Compound; Symmetry; experiment; Theory; K0 [GPa]
CsMnP; P4/nmm; -; r²SCAN+rVV10; 25
CoNi₂RbO₆; C2/m; -; r²SCAN+U; 75
NaMoO2; P63mc; -; r²SCAN+U; 100
Al₃Ag₂Pr; P6/mmm; -; DFT (PBEsol); 96
Bi₄Au₃Lu₃; I4̄3d; -; r²SCAN+rVV10; 84
SnIn₃Pt₃PdTi₄Li₃; R3m; -; r²SCAN+rVV10; 134
TaZr₇N₈; P6̄m2; -; DFT (r2SCAN); 269
TaVO4; I41md; -; r²SCAN+U+rVV10; 236
Cr3Al2Ge4; Pmmn; -; DFT (r2SCAN); 105
Ca2SnSiO4I2; P-1; -; r²SCAN+rVV10; 33
NaAsP₂O₇; P1; -; DFT (r2SCAN); 48
PtSb2Te5; P-3m1; -; r²SCAN+rVV10; 38
MoLu₂O₆; C2/c; -; r²SCAN+U; 139
BeMgSiS₄; I4̄; -; DFT (r2SCAN); 51
Lu3Se4; I4/mmm; -; r²SCAN+rVV10; 76
Al₅Ag₃Se₉; Pna2₁; -; r²SCAN+rVV10; 49
FeBiCs₄O₆; Amm2; -; r²SCAN+U; 45
MgNaRbBr₂Cl₂; P2₁/c; -; DFT (r2SCAN); 25
MoTaCN; P3m1; -; DFT (r2SCAN); 357
WTiLi₂N₄; Pc; -; DFT (r2SCAN); 78
Bi2FeTa3O12; Pc; -; r²SCAN+U; 139
Ga₃Y₄Ca; I4/mcm; -; DFT (r2SCAN); 57
chromium orthoniobate; P2/c; CrNbO4 (alloy, P42/mnm): bulk modulus 180 GPa; DFT (r2SCAN); 171
PrRbO₂; R3̄m; -; r²SCAN+rVV10; 78